According to DFT-r2SCAN, Ti15Te10Br2 in No. 2 (far pair) has a mean density of states in a window of roughly ±0.4 eV centred on E_F of 0.754 states/eV per atom and a pair interaction energy E_int (negative values indicate attraction) of -0.006 eV.
At the DFT-HSE06 level, CoIrF6 in No. 148 shows a mean density of states in a window of roughly ±0.4 eV centred on E_F of 0.005 states/eV per atom and a max. atomic spin moment m_s of 2.726 μB.
At the WC level, Sc substituting for Sn in L12 Pt3Sn in Pm-3m (1 in 8) shows a mean density of states in a window of roughly ±0.4 eV centred on E_F of 0.381 states/eV per atom.
According to DFT-PBEsol, substitutional Ir on the Co site in Heusler MnCo2Si in No. 225 (1 in 16) has a mean density of states in a window of roughly ±0.4 eV centred on E_F of 0.398 states/eV per atom, a spin polarization near the Fermi level of 57.33 %, a cell spin magnetic moment of 40 μB and a max. atomic spin moment m_s of 2.990 μB.
According to DFT-r2SCAN, Ti3ZnN in No. 166 has a mean density of states in a window of roughly ±0.4 eV centred on E_F of 0.674 states/eV per atom.
At the rev-vdW-DF2 level, a neutral native Au interstitial in Mg3Y3PdAuCu in No. 143 (27-atom cell) shows a mean density of states in a window of roughly ±0.4 eV centred on E_F of 0.699 states/eV per atom.
According to TM, L10 CoPt in No. 123 has a mean density of states in a window of roughly ±0.4 eV centred on E_F of 0.969 states/eV per atom, a spin polarization near the Fermi level of -54.89 % and a max. atomic spin moment m_s of 1.915 μB. In experiments on it, the ordered moment is 1.7 μB (for Co, on a powder).
According to DFT-r2SCAN, substitutional Co on the Cu site in LaCu2Sb2Se2O4 in No. 139 (1 in 8) has a mean density of states in a window of roughly ±0.4 eV centred on E_F of 0.237 states/eV per atom, a spin polarization near the Fermi level of 2.31 %, a cell spin magnetic moment of 2.644 μB and a max. atomic spin moment m_s of 2.196 μB.
At the DFT-PBEsol level, a neutral Au-site vacancy (11-fold site) in Au4Ag7 in No. 187 (33-atom cell) shows a mean density of states in a window of roughly ±0.4 eV centred on E_F of 0.262 states/eV per atom.
At the DFT-HSE06 level, a neutral N-site vacancy (site 6 of 6) in HfZr4TiN6 in No. 156 (36-atom cell) shows a mean density of states in a window of roughly ±0.4 eV centred on E_F of 0.296 states/eV per atom.
According to SOGGA, substitutional Ru on the Rh site (next to 12 Rh) in YRh7 in No. 225 (1 in 28) has a mean density of states in a window of roughly ±0.4 eV centred on E_F of 0.971 states/eV per atom.
According to TM, a neutral Ti antisite on the W site (next to 4 Ti and 4 W) in Ti3W5 in No. 12 (24-atom cell) has a mean density of states in a window of roughly ±0.4 eV centred on E_F of 1.063 states/eV per atom.
At the SCAN level, substitutional Fe on the vanadium site in D022 vanadium trialuminide in No. 139 (20% Fe) shows a mean density of states in a window of roughly ±0.4 eV centred on E_F of 0.273 states/eV per atom, a spin polarization near the Fermi level of 4.10 %, a cell spin magnetic moment of 2.083 μB and a max. atomic spin moment m_s of 2.356 μB.
According to DFT-PBEsol, a neutral B interstitial defect in WCr3 in No. 123 (32-atom cell) has a mean density of states in a window of roughly ±0.4 eV centred on E_F of 0.766 states/eV per atom, a cell spin magnetic moment of 0.000 μB and a max. atomic spin moment m_s of 0.000 μB.
At the DFT-HSE06 level, Fe3CoSi4 in No. 146 shows a mean density of states in a window of roughly ±0.4 eV centred on E_F of 0.198 states/eV per atom, a spin polarization near the Fermi level of 29.04 % and a max. atomic spin moment m_s of 1.796 μB.
According to vdW-DF3-opt1, Zr2PdGe2 in No. 12 has a mean density of states in a window of roughly ±0.4 eV centred on E_F of 0.496 states/eV per atom.
At the HISS level, Pt5B2 in No. 2 shows a mean density of states in a window of roughly ±0.4 eV centred on E_F of 0.279 states/eV per atom.
According to DFT-PBEsol, RhNi3Cu3 in Cm has a mean density of states in a window of roughly ±0.4 eV centred on E_F of 1.048 states/eV per atom, a spin polarization near the Fermi level of -40.91 % and a max. atomic spin moment m_s of 0.772 μB.
At the r²SCAN+D3(BJ) level, H substituting for O in anti-CdI2-type Ti2O in P-3m1 (1 in 9) shows a mean density of states in a window of roughly ±0.4 eV centred on E_F of 0.455 states/eV per atom.
At the OFR2 level, a neutral Ar interstitial defect in ScRu2P2 in No. 139 (25-atom cell) shows a mean density of states in a window of roughly ±0.4 eV centred on E_F of 0.372 states/eV per atom.
According to N12, substitutional K on the Y site in YB6 (yttrium hexaboride) in No. 221 (1 in 4) has a mean density of states in a window of roughly ±0.4 eV centred on E_F of 0.086 states/eV per atom.
At the DFT-PBEsol level, NbTa8 in No. 139 shows a mean density of states in a window of roughly ±0.4 eV centred on E_F of 1.336 states/eV per atom.
At the HISS level, Ru2CoPtAl4 in No. 65 shows a mean density of states in a window of roughly ±0.4 eV centred on E_F of 0.210 states/eV per atom, a spin polarization near the Fermi level of -3.78 % and a max. atomic spin moment m_s of 1.495 μB.
According to DFT-HSE06, substitutional Ga on the Al site (12-fold site) in Y2PdCuAl4 in No. 38 (1 in 16) has a mean density of states in a window of roughly ±0.4 eV centred on E_F of 0.247 states/eV per atom.
At the SOGGA11 level, Au8CdCu5Zn2 in Cm (close pair) shows a mean density of states in a window of roughly ±0.4 eV centred on E_F of 0.310 states/eV per atom.
According to DFT-r2SCAN, substitutional Hg on the Zn site (next to 2 Ge and 1 Zn) in La2Zn3Ge in No. 25 (1 in 12) has a mean density of states in a window of roughly ±0.4 eV centred on E_F of 0.748 states/eV per atom.
According to DFT-r2SCAN, As substituting for Ge (site 1 of 2) in SrLaIr4Ge4 in P4/mmm (1 in 16) has a mean density of states in a window of roughly ±0.4 eV centred on E_F of 0.360 states/eV per atom.
At the optPBE-vdW level, VCr2AlB4 in No. 47 shows a mean density of states in a window of roughly ±0.4 eV centred on E_F of 0.400 states/eV per atom.
At the GAM level, V substituting for Nb in NbMo2CrN4 in P3m1 (1 in 4) shows a mean density of states in a window of roughly ±0.4 eV centred on E_F of 0.567 states/eV per atom.
At the DFT-PBEsol level, Ru2CoNi2Al5 in P4mm shows a mean density of states in a window of roughly ±0.4 eV centred on E_F of 0.443 states/eV per atom.
At the DFT-PBEsol level, IrRuNi6Ge2Si6 in No. 146 shows a mean density of states in a window of roughly ±0.4 eV centred on E_F of 0.339 states/eV per atom and an E_mix (ref. RuNi3GeSi3 and IrNi3GeSi3, both R3) of -2.499 meV atom⁻¹.
According to optB88-vdW, substitutional Mo on the W site in WFeCo2 in No. 123 (1 in 8) has a mean density of states in a window of roughly ±0.4 eV centred on E_F of 0.974 states/eV per atom.